First-principles data

Boltzmann equation in r²SCAN, with Cd's mass set to 200.6 predicts that CdGeAsP (space group I2₁2₁2₁) (temperature: 300, mass of: Cd, mass: 200.6) has a share of the lattice thermal conductivity that is tunnelling between modes at 300 K by the Boltzmann equation in r2SCAN, with one element's mass changed of 0.77 %, a share of the heat-carrying phonons' scattering that is by four-phonon collisions at 300 K by the Boltzmann equation in r2SCAN, with one element's mass changed of 13.7 %, a free path beyond which half of the heat is carried at 300 K by the Boltzmann equation in r2SCAN, with one element's mass changed of 270.2 nm, a lattice thermal conductivity along a at 300 K by the Boltzmann equation in r2SCAN, with one element's mass changed of 6.49 W/(m K), a lattice thermal conductivity along b at 300 K by the Boltzmann equation in r2SCAN, with one element's mass changed of 6.63 W/(m K) and a lattice thermal conductivity along c at 300 K by the Boltzmann equation in r2SCAN, with one element's mass changed of 5.92 W/(m K).
perturbation theory (r²SCAN) gives Cu₂CdSiSe₄ (space group I4̄2m) (temperature: 300, bands: hse06, carriers: holes, doping: 19) an electronic permittivity, as AMSET was given it of 8.5.
DFT-r2SCAN gives intermetallic MnCu₄Sn (space group F4̄3m) a shear modulus of 63 GPa and a Young's modulus of 163 GPa.
DFT-r2SCAN gives antiperovskite Mg3AsN (space group Pm-3m) a calculated least direct gap of 2.08 eV.
DFT-r2SCAN predicts that the (100) surface of ZrCu4Ag (space group F-43m) has a surface energy of 1.76 J/m².
r²SCANh predicts that barium molybdenum oxide (BaMo₃O₁₀) (space group P2₁/c) has a static dielectric constant of 21.7.
AMSET without the carriers' screening of phonons (r²SCAN's bands fitted to HSE06's, with spin-orbit coupling) predicts that RbGe₃As₃ (space group Pnma) has a mobility of holes at 600 K by AMSET of 5 cm²/(V s), a peak power factor with holes at 600 K by AMSET of 7.7 μW/(cm K²), a Seebeck coefficient with 10¹⁹ holes per cm³ at 600 K by AMSET of 492 μV/K, a peak figure of merit with holes at 600 K for an assumed lattice of 0.37, a mobility of holes at 600 K by AMSET along the second-best axis of 5 cm²/(V s) and a rate at which polar phonons scatter holes in the pure crystal at 600 K of 184.4 per ps.
DD-r²SCANH with spin-orbit coupling gives CaGe₃Se₄ (space group Pm) a calculated band gap of 0.89 eV.
G₀W₀@r²SCAN gives titanium silicide (Ti₂Si) (space group I4/mcm) a lifetime of electrons at 2 eV by G0W0 of 5.2 fs, an inelastic mean free path of electrons at 2 eV by G0W0 of 1.4 nm, an inelastic mean free path of electrons at 5 eV by G0W0 of 0.4 nm, a lifetime of holes at 2 eV by G0W0 of 3.7 fs and an inelastic mean free path of holes at 2 eV by G0W0 of 1.3 nm.
DFT-r2SCAN predicts that intermetallic CrAl₃ (space group I4/mmm) has a mean screening shift of Al 2p3/2 of 0.22 eV.
AMSET (on r²SCAN's bands) gives lead sulfide (PbS₂) (space group R3̄m) a mobility of electrons in the photodiode of 125.6 cm²/(V s) and a mobility of holes in the photodiode of 16.8 cm²/(V s).
a Pourbaix diagram (r²SCAN, with tabulated energies of ions and oxides) gives gallium selenide (Ga₂Se₅) (space group I4/m) (pH: 7) a driving force to decompose in water at pH 7 and 1.23 V of 3.37 eV per atom, a share of its atoms other than O and H that dissolve or leave as gas at pH 7 and 1.23 V of 71 % and a volume of the solids with oxygen that it turns into at pH 7 and 1.23 V, over its own of 0.3.
DFT-r2SCAN gives AgCu₂AsTe₄ (space group I4̄2m) a density of 6.08 g/cm³, an energy above competing phases of 15 meV/atom, a cohesive energy of 2.88 eV/atom and a states at Fermi level of 0.17 per eV per atom.
DFT-r2SCAN predicts that KBaBP2O8 (space group Cc) has a volume of 14.4 Å³ per atom.
Experiment gives Si (Fd-3m) a thermal conductivity of 1.45 W/(cm K) (n-type) and a thermal conductivity of 1.48 W/(cm K) (diamond, 300 K). DFT-r2SCAN predicts that diamond cubic Si has a lattice thermal conductivity along a at 300 K by the Boltzmann equation in r2SCAN of 159.71 W/(m K), a lattice thermal conductivity along b at 300 K by the Boltzmann equation in r2SCAN of 159.71 W/(m K), a lattice thermal conductivity along c at 300 K by the Boltzmann equation in r2SCAN of 159.71 W/(m K), a free path beyond which half of the heat is carried at 300 K by the Boltzmann equation in r2SCAN of 445.9 nm, a mean lattice thermal conductivity with one isotope of each element at 300 K by the Boltzmann equation in r2SCAN of 169.54 W/(m K) and a share of the heat-carrying phonons' scattering that is by four-phonon collisions at 300 K by the Boltzmann equation in r2SCAN of 7.0 %.
DFT-r2SCAN gives intermetallic Sc₄Mg₅ (space group I4/mmm) a density of 2.36 g/cm³, an energy above competing phases of 12 meV/atom, a cohesive energy of 2.77 eV/atom and a states at Fermi level of 0.62 per eV per atom.
r²SCAN+rVV10 predicts that cesium niobium sulfide (CsNb₂S₄) (space group Pnnm) has a bulk modulus of 54 GPa.
harmonic phonons in HSE06 (as a correction to r²SCAN's) gives Ruddlesden-Popper Ba2ZrO4 (space group I4/mmm) a mean phonon frequency by HSE06 of 252.8 cm⁻¹, a zero-point energy by HSE06 of 47.0 meV per atom, a lowest phonon among the waves that double the cell (negative if imaginary) by HSE06 of 30 cm⁻¹ and a highest phonon by HSE06 of 784 cm⁻¹.
DFT-r2SCAN predicts that the (114) surface of Cu13Al3 (space group P4/mmm) has a work function of 4.86 eV.
As measured, Bi2GeO5 (orthorhombic, Cmc21) has an optical gap of 3.35 eV (powder, nanostructure, from absorption edge near 370 nm, nanosheet microflowers, UV-vis diffuse reflectance). G0W0 with spin-orbit coupling predicts that Bi₂GeO₅ (space group Cmc2₁) has a calculated band gap of 3.85 eV.
DFT-r2SCAN gives SrY2O4 (space group Cmcm) a net magnetic moment of 0.00 μB per atom.
DFT-r2SCAN gives farringtonite (Mg₃(PO₄)₂) a lattice thermal conductivity in its best direction at 300 K by the Boltzmann equation in r2SCAN of 9.89 W/(m K).
r²SCAN, with independent particles predicts that hafnium sulfide (Hf₂S) (space group P6₃/mmc) has a film's extinction coefficient k at 365 nm of 1.80 and a film's refractive index n at 365 nm of 2.43.
r²SCAN+rVV10 gives strontium lutetium copper sulfide (SrLuCuS₃) (space group Cmcm) a net magnetic moment of 0.00 μB per atom.